Computed values

When Hf6CN5 [C2/m] is calculated with r2SCAN, the bulk elastic modulus is 273 GPa.

As measured, Sr3V2O8 (R-3m) has a band gap of 3.75 eV (powder, UV-vis diffuse reflectance). We ran DD-r2SCANH with spin-orbit coupling on palmierite-type strontium orthovanadate and found that its calculated Eg is 6.63 eV.

We ran r2SCAN on Ru8Al7CoO32 [P-1] and found that its mean atomic volume is 9.8 Å³/atom.

When Pd2Ag4Zn [I4/mmm] is calculated with r2SCAN, the magnetization M is 0.00 μ_B/atom.